We ran PBEsol on Ge2PbC3 in P3m1 (-1.5% uniaxial strain along [0001]) and found that its volume per atom is 14 Å^3/atom.

When monoclinic yttrium tantalum niobium oxide Y₂TaNbO₈ in P2, monoclinic (at a pressure of 4 GPa) is calculated with r2SCAN, the distance from niobium to the furthest atom in its first coordination sphere is 1.965 angstrom and the ΔV/V is -2.389 %.

We ran r2SCAN on a two-dimensional structure of hafnium tin zirconium telluride HfSnZr₂Te₈ (remark: doubtful: it includes the strain energy of another functional's geometry) and found that its ΔHf is -0.8 eV per atom.

We ran PBE on tetragonal calcium lead titanium oxide CaPbTi₂O₆ in P4mm, tetragonal and found that its volumetric mass density is 5.453 g/cm³, its mean NN distance is 1.976 angstrom, its unit cell dimension a is 3.799 angstrom, its unit-cell edge length c is 9.262 angstrom and its minimum distance from Pb to any other atom is 2.517 angstrom.

We ran PBEsol on tetragonal Ti₂TaAg₃ intermetallic in P4/mmm, tetragonal and found that its volume per atom is 16 Å^3/atom.

We ran GW (G0W0 from PBE) on orthorhombic yttrium aluminum nitride YAl₃N₄ in Cmmm, orthorhombic (biaxial ε∥ = +1.5%, (001) plane) and found that its theoretical lowest direct bandgap is 2.639 eV.

When CeO2 in P42/mnm is calculated with PBEsol, the wavenumber of the lowest-lying optical phonon at the Brillouin zone centre (negative if imaginary) is 58.94 cm-1, the ⟨ε∞⟩ is 6.322, the zero-frequency electronic refractive index (directional average) is 2.514 and the signed birefringence (nε − nω) is 0.206. Experimentally, CeO2 (cubic, Fm-3m) has a refractive index of 2.2 (at 5000 nm). Experimentally, CeO2 (fluorite, Fm-3m) has an electronic permittivity of 5.31.

We ran PBE on orthorhombic KHg₂ intermetallic in Imma, orthorhombic (remark: doubtful) and found that its unit cell dimension a is 5.370 angstrom, its unit-cell edge length c is 9.425 angstrom, its mean NN distance is 3.319 angstrom, its shortest Hg–neighbor distance in the first coordination shell is 3.139 angstrom and its distance from mercury to the furthest atom in its first coordination sphere is 3.240 angstrom. When KHg2 (Imma) is measured, a = 5.16, b = 8.1, c = 8.77 Å (diffraction, on the paper's own axes).